Simulation summary

| formula | space group | functional | remark | formation energy [eV/atom] | lab value |
|---|---|---|---|---|---|
| K2Ca2BiAs | P4mm, no. 99 | r2SCAN | - | -0.95 | - |
| Ca2CdO3 | P-3m1, no. 164 | mBEEF | - | -2.54 | - |
| TiTa2NbC4 | Pmm2 | LDA | - | -0.76 | - |
| Ba2SrMgZn2Se6 | C2/m | r2SCAN | - | -1.70 | - |
| SrLaCu2Sb2 | P-3m1 | vdW-DF-cx | - | -0.74 | - |
| K2NaI2Br | Immm, no. 71 | PBEsol | - | -1.62 | - |
| Cd4BeSeTe4 | R3m, no. 160 | r2SCAN | - | -0.53 | - |
| Ag2HgGeTe4 | I-4 | LDA | - | -0.04 | - |
| PbGe2SSeTe | I4mm, no. 107 | PBEsol | - | -0.27 | - |
| WCuAl4 | I4/mmm, no. 139 | PET-MAD-S 1.6 (machine-learned potential) | - | -0.11 | - |
| PTeS2 | P1, no. 1 | HSE06+D3(BJ) | - | -0.10 | - |
| TaNi6In | P4/mmm, no. 123 | r2SCAN | - | -0.24 | - |
| LiBa2AgAs2 | P-6m2, no. 187 | PET-OMAD-S+D3(BJ) (machine-learned potential) | - | -0.89 | - |
| SnSeS4 | P2/m, no. 10 | r2SCAN+rVV10+SOC | - | -0.17 | - |
| MgSiPSb | Cc, no. 9 | PBEsol+SOC | doubtful: it includes the strain energy of another functional's geometry | -0.19 | - |
| FeGaGe | F-43m, no. 216 | HSE06 | - | 0.59 | - |
| La3NOSe2 | C2/m, no. 12 | LDA | doubtful: it includes the strain energy of another functional's geometry | -2.39 | - |
| L12 Pt3Sn | Pm-3m, no. 221 | RPA@r2SCAN | - | -0.45 | formation enthalpy = -200 kJ/mol, or -0.52 eV per atom (give or take 0.022, at 298 K, by direct calorimetry) |
| YLuO2H2 | P-4m2, no. 115 | MS1 | - | -2.40 | - |
| W6MoRh | Cmmm, no. 65 | r2SCAN | - | 0.11 | - |
| Y2RhSi | Amm2, no. 38 | rev-vdW-DF2 | - | -0.84 | - |
| Na2HgSnS4 | I-4, no. 82 | rev-vdW-DF2 | - | -0.73 | - |
| VAg | P4/nmm, no. 129 | TM | - | 0.22 | - |
| W2GeSi3 | Cm, no. 8 | r2SCAN+SOC | - | -0.16 | - |